| Compound | Symmetry | System | Theory | Remark | Result | experiment |
|---|---|---|---|---|---|---|
| HfSnS4 | Pmc21 | sheet, 3 layers | TASK | - | conduction band minimum below the vacuum level 5.92 eV | - |
| NiPd₂Zn₃ | P4/mmm | - | r2SCAN | - | electronic DOS in a window of about ±0.4 eV centered on the Fermi energy 0.284 states/eV per atom | - |
| Sr₂PtNiO₆ | R3̄ | - | PBEsol | - | electronic DOS in a window of about ±0.4 eV centered on the Fermi energy 0.650 states/eV per atom | - |
| NaNb₃O₈ | Pmmn | Cl on the O site (ClO) (site 4 of 5), 1 out of 32 | HISS | - | computed widest gap in the density of states around E_F 4.077 eV; computed energy separation between the highest filled and lowest empty states 0.000 eV | - |
| InGa₂AlAs₄ | C2/m | neutral antisite Al on the Ga sublattice (AlGa), supercell of 32 atoms | PBEsol | - | electronic DOS in a window of about ±0.4 eV centered on the Fermi energy 0.379 states/eV per atom | - |
| defect chalcopyrite CdAl₂S₄ | I4̄ | Ge on the Al site (GeAl) (site 2 of 2), 1 out of 10 | WC | - | cell spin magnetic moment 0.930 μB; largest on-site spin moment 0.134 μB | - |
| Ag₈In₃ | C2/m | - | r2SCAN | - | shortest interatomic distance d_min 2.935 Å | - |
| Ca2LaIr | Pnma | (001) surface, 9.8 Å film | PBEsol | - | electronic DOS in a window of about ±0.2 eV centered on the Fermi energy 0.763 states/eV per atom | - |
| WC-type MoN | P6̄m2 | La on the Mo site (LaMo), dopant: La, 5.56% | r2SCAN | - | electronic DOS in a window of about ±0.4 eV centered on the Fermi energy 0.475 states/eV per atom | - |
| VMoFe₂(1 1 0) surface | P4/mmm | 3.9-Å-thick slab | SCAN+rVV10 | doubtful: it includes the strain energy of another functional's geometry | specific surface energy 2.80 J/m² | - |
| ScInAl₂N₄ | P3m1 | neutral vacancy on the N sublattice (VN) (next to 3 Al and 1 In), 32-atom cell, chemical potentials of the pure elements | LDA | doubtful: it includes the strain energy of another functional's geometry | formation energy 5.10 eV | - |
| CuNi5Te8 | I-4m2 | - | r2SCAN | - | electronic DOS in a window of about ±0.4 eV centered on the Fermi energy 0.601 states/eV per atom | - |
| Tl₂PdClBr₃(0 1 0) surface | Amm2 | 10.1-Å-thick slab | HSE06 | - | computed energy band gap 2.38 eV | - |
| MoCo2Pt | I-4m2 | - | MACE-MPA-0 (machine-learned potential) | - | lowest ω_opt(Γ) (< 0 if imaginary) 111.8 cm⁻¹ | - |
| Sr₂NbO₄ | I4/mmm | neutral Ar at an interstitial site (Arᵢ), supercell of 35 atoms | r2SCAN | - | maximum atomic displacement in the host lattice 0.504 Å | - |
| fct CoPt | - | Si on the Co site (SiCo), 1 out of 16 | PBEsol | - | electronic DOS in a window of about ±0.4 eV centered on the Fermi energy 1.127 states/eV per atom; spin polarization P close to the Fermi level -56.45 %; largest on-site spin moment 1.881 μB | - |
| WSSe | Pnnm | sheet, 2 layers | HSE06+D3 | - | computed lowest direct bandgap 2.186 eV | WSSe (alloy, P63/mmc): optical gap = 1.77 eV (1 layer, micro-photoluminescence peak) |
| Mg₂Fe₃P | R3̄m | neutral antisite Mg on the Fe sublattice (MgFe), supercell of 24 atoms | LDA | not the ground state | electronic DOS in a window of about ±0.4 eV centered on the Fermi energy 0.844 states/eV per atom; spin polarization P close to the Fermi level -28.17 %; cell spin magnetic moment 15.91 μB; largest on-site spin moment 1.652 μB | - |
| IrPt₄Ni₅ | P4/mmm | - | PBEsol | - | bulk modulus K 263 GPa | - |
| WPt₄Cu₃(1 0 0) surface | I4/mmm | 3.9-Å-thick slab | LDA | - | electronic DOS in a window of about ±0.2 eV centered on the Fermi energy 0.811 states/eV per atom | - |
| zinc-blende BP | F-43m | Cl substituting for P, 1 in 27 | DD-r2SCANH | - | computed widest gap in the density of states around E_F 0.840 eV | undoped BP (zinc blende, F-43m): band gap = 2.0 eV |
| SrNiO3 | Pnma | (001) surface, 5.3 Å film | HSE06 | - | conduction band minimum below the vacuum level 5.05 eV | - |
| Sr₅CaZn₆ | C2/m | - | r2SCAN+SOC | - | electronic DOS in a window of about ±0.4 eV centered on the Fermi energy 0.678 states/eV per atom | - |
| Fe₂Co₃PtNi₂ | Cmmm | - | AM05+SOC | - | electronic DOS in a window of about ±0.4 eV centered on the Fermi energy 0.956 states/eV per atom; largest on-site spin moment 2.756 μB; magnitude of the largest atomic orbital magnetic moment 0.076 μB | - |
| ordered Hf₀.₂Ti₀.₈C(1 1 0) surface | I4/m | 9.8-Å-thick slab | r2SCAN | - | electronic DOS in a window of about ±0.2 eV centered on the Fermi energy 0.139 states/eV per atom | - |
| Fe₆Co₂N | - | (101)-cut slab, thickness t ≈ 8 Å (ordered-cell indices), Ni substitution at the outermost Co sites | HSE06 | - | total magnetic moment per atom 2.32 μB per atom | - |
| Co₂Ge₃O₈ | C2/m | Al on the Ge site (AlGe) (site 2 of 2), 1 out of 6 | r2SCAN+rVV10 | - | cell spin magnetic moment 13 μB | - |
| MgIn₃Sn₂ | - | (010)-cut slab, thickness t ≈ 14 Å (ordered-cell indices), Ge substitution at the outermost Sn sites | HSE06 | - | electron work function 4.13 eV | - |
| CaFeCoC2 | I-4m2 | - | r2SCAN | - | electronic DOS in a window of about ±0.4 eV centered on the Fermi energy 0.401 states/eV per atom | - |
| CsAgSnCl6 | P312 | (11-20) surface, 6.8 Å film | HSEsol | - | conduction band minimum below the vacuum level 4.61 eV | - |
| tiemannite (HgSe) | - | - | r2SCANh | - | computed widest gap in the density of states around E_F 0.309 eV; computed energy separation between the highest filled and lowest empty states 0.309 eV | band gap = 0.0 eV (zero-gap material) |
| SiO₂ | P1 | - | TASK | - | optical absorption threshold at 10 per micron 10.70 eV; reflectance at 589 nm 2.247 %; refractive index at 589 nm 1.353; imaginary part of the refractive index at 589 nm 0.000; refractive index at 193 nm 1.407; imaginary part of the refractive index at 193 nm 0.000 | SiO2 (phase not stated): refractive index = 1.54 (powder, filler pigment) |